DFT results

When ordered In₀.₅Ga₀.₅P (space group P3m1) is calculated with CHGNet 0.3.0+D3(BJ) (machine-learned potential), the atomic volume is 22.3 Å^3/atom.

We ran SevenNet-l3i5+D3(BJ) (machine-learned potential) on ordered LiTa₀.₅Nb₀.₅O₃ (space group C2) (remark: without LO-TO splitting) and found that its maximum zone-center phonon frequency (no LO-TO splitting) is 743 cm⁻¹.

In the lab, BN (F-43m) shows an electronic permittivity of 4.5 (zincblende) and a refractive index of 2.12 (cubic). In the lab, BN (hexagonal layered (hBN), P63/mmc) shows a size of the birefringence of 0.9 (single crystal, at 250 nm, optically negative, imaging spectroscopic ellipsometry). We ran PBEsol on BN (boron nitride) (space group F-43m) and found that its ε∞ (isotropic average) is 4.622, its static refractive index n(0) averaged over directions is 2.150 and its double refraction (ne − no) is 0.000.

We ran HSE06@PBE on TaLi₂SbO₆ (space group P4/m) and found that its computed direct band gap is 4.137 eV.

When Sr2STe (space group R-3m) is calculated with PET-OMat-S (machine-learned potential), the atomic volume is 32.6 Å^3/atom.

We ran PBEsol on Ga₅Li₂ (space group P4/mbm) (remark: doubtful: the k-mesh, or the interpolation on it, may be too coarse) and found that its DOS within ~0.4 eV of EF is 0.322 states/eV per atom.

We ran GFN1-xTB (tight binding) on ordered In₀.₂Ga₀.₈P (space group I-4) (remark: without LO-TO splitting) and found that its maximum zone-center phonon frequency (no LO-TO splitting) is 349 cm⁻¹.

When ordered Zr₀.₅Ti₀.₅MoSi₂ (space group Pmm2) (+2% uniaxial strain along [001]) is calculated with LAK, the DOS within ~0.2 eV of EF is 0.535 states/eV per atom.

When ordered Si₀.₅Ge₀.₅ (space group Pmma) is calculated with PBEsol, the crystal density is 3.927 g/cm^3, the average nearest-neighbor distance is 2.383 angstrom, the unit-cell parameter a is 3.919 angstrom, the unit-cell parameter b is 3.924 angstrom, the unit-cell edge length c is 5.538 angstrom and the minimum pair distance r_min around Si sites is 2.366 angstrom.

We ran MACE-MPA-0 (machine-learned potential) on AgYOSe (space group R3m) (remark: doubtful: it relaxed to a cell whose proportions differ from the given one's by over 8%) and found that its atomic volume is 19.7 Å^3/atom.

When Mo₂Nb₂CN₃ (space group P2/m) is calculated with PBE, the unit-cell parameter a is 5.127 angstrom, the unit-cell parameter b is 2.960 angstrom, the unit-cell edge length c is 5.508 angstrom, the crystal density is 8.579 g/cm^3, the average nearest-neighbor distance is 2.181 angstrom and the angle β between the conventional lattice vectors a and c is 90.52 deg.

When RbCOF₃ (rubidium trifluoromethoxide) (space group P2₁/c) is calculated with HSE06, the computed bandgap energy is 8.21 eV.

We ran r2SCAN on Al₈CuAg₃ (space group C222) and found that its atomic volume is 16.6 Å^3/atom.

Experiment gives unstrained KNiP3O9 (R3) a volume of 14.58 Å³/atom (diffraction). When KNiP3O9 (space group R3) (+0.75% biaxial strain in the (11-20) plane) is calculated with PBE, the atomic volume is 15.4 Å^3/atom.

Experimentally, SnPt (P63/mmc) has a formation enthalpy of -117.2 kJ/mol (298 K, direct calorimetry). When hexagonal SnPt is calculated with PET-MAD-S 1.6 (machine-learned potential), the formation enthalpy is -0.61 eV atom⁻¹.

When Au₆CSi₂ (space group P-62m) is calculated with PBEsol, the atomic volume is 16.3 Å^3/atom.